formula	symmetry	method	volume per atom [Å³ per atom]	measured
Sr$_{4}$Ni$_{4}$Sn$_{7}$Si	Cm	PBEsol	23.0	-
LaPbO	P4/nmm	r2SCAN+rVV10	23.9	-
TeS$_{2}$	C2	HSE06+D3(BJ)	25.2	-
BaCaAl4Se4Te4	C222	PBEsol	29.6	-
LuSeO3F	P21/m	r2SCAN	16.0	-
AuInBi	C2/m	HSEsol	25.5	-
MgCd$_{3}$Zn$_{2}$Te$_{2}$Se$_{4}$	Cm	MACE-MPA-0 (machine-learned potential)	29.5	-
Hg$_{4}$Se$_{3}$S	Pm	r2SCAN+D3(BJ)	26.8	-
ZnPbF$_{6}$	R-3	HSE06	15.1	volume = 13.86 Å³/atom (diffraction)
HfTeHI	R3m	r2SCAN+D3(BJ)	22.6	-
Co$_{2}$PdPtNi$_{5}$	Cm	SevenNet-0 (machine-learned potential)	11.9	-
TiVNi$_{2}$Ge$_{4}$	I4/mmm	MACE-MPA-0 (machine-learned potential)	13.7	-